Calculated properties

Formula & Symmetry & System & experiment & Theory & Remark & Result \\
\hline
rhombohedral Al$_4$NPSb$_2$ & R3m, No. 160 & under 2 GPa pressure & - & r2SCAN meta-GGA & - & density of states within about 0.2 eV of the Fermi level 0.100 states/eV per atom \\
tetragonal CuCsRbBr$_4$ & I$\bar{4}$m2, No. 119 & - & - & DFT (PBEsol) & - & density 3.801 g/cm³; mean distance to the nearest neighbour 2.715 Å; lattice constant a 8.349 Å; lattice constant c 7.540 Å; mean distance from the Cs site to its 4 nearest neighbours 3.515 Å \\
orthorhombic Ti$_3$SrBa$_2$O$_9$ & Cmmm, No. 65 & uniaxial strain ε = -1.2% along [100] & - & r2SCAN meta-GGA & - & lattice constant a 5.551 Å; lattice constant b 16.87 Å; lattice constant c 3.982 Å; density 5.787 g/cm³; mean distance to the nearest neighbour 2.135 Å; shortest distance from Ba to its first shell of neighbours 2.776 Å \\
corundum-type diindium trioxide & - & uniaxial strain ε = -1.5% along [0001] & - & DFT (PBEsol) & - & mean transverse strain 0.401 % \\
pyrite-type SnO2 & Pa-3 & -2% biaxial strain in the (111) plane & - & DFT (PBE) & doubtful & hole mass (harmonic mean over directions) 2.333 m_e \\
pyrochlore Ta$_2$Hg$_2$O$_7$ & - & - & - & DFT (PBEsol) & - & formation energy -2.00 eV per atom \\
orthorhombic MnS$_2$ (manganese disulphide) & Pnnm, No. 58 & - & MnS2 (Pa-3): volume 18.76 Å³/atom (diffraction) & DFT (PBEsol) & - & volume 13.5 Å³ per atom \\
monoclinic CuKH$_2$O$_2$ & C2, No. 5 & under 5 GPa pressure & - & DFT (PBEsol) & doubtful & shortest distance from H to its first shell of neighbours 1.001 Å; longest distance from H to its first shell of neighbours 1.001 Å \\
cubic AlMo$_4$S$_8$ & F$\bar{4}$3m, No. 216 & ε$_{biax}$ = +1.5% in the (001) plane & - & r2SCAN meta-GGA & doubtful: the average over energy may be far from the value at the Fermi level itself, and can even change the other way & density of states within about 0.4 eV of the Fermi level 0.331 states/eV per atom; spin polarisation near the Fermi level -46.30 % \\
monoclinic Ir$_2$CoHfSi$_4$ & Pm, No. 6 & ε$_{biax}$ = -1.5% in the (001) plane & - & DFT (PBEsol) & - & volume 14.0 Å³ per atom \\
SiC & P3m1 & - & SiC (4H, P63mc): hole mass 1 m_e (density-of-states) & DFT (PBE) & - & hole mass (harmonic mean over directions) 0.561 m_e \\
antiperovskite Li$_3$OF & - & - & - & DFT (PBEsol) & - & lowest optical phonon at the zone centre (negative if imaginary) -181.4 cm⁻¹ \\
monoclinic GaInY$_6$N$_8$ & C2/m, No. 12 & - & - & DFT (PBEsol) & doubtful & electron effective mass 0.31 electron masses \\
tetragonal TiZrSn$_2$O$_6$ & P4mm, No. 99 & - & - & r2SCAN meta-GGA & - & volume 13.7 Å³ per atom \\
hexagonal CoAl (cobalt monoaluminide) & P$\bar{6}$m2, No. 187 & - & - & DFT (PBEsol) & - & magnetic moment 0.27 μB per atom \\
MoV$_2$O$_8$ & - & 2D form & - & DFT (PBEsol) & - & electron effective mass 0.90 electron masses \\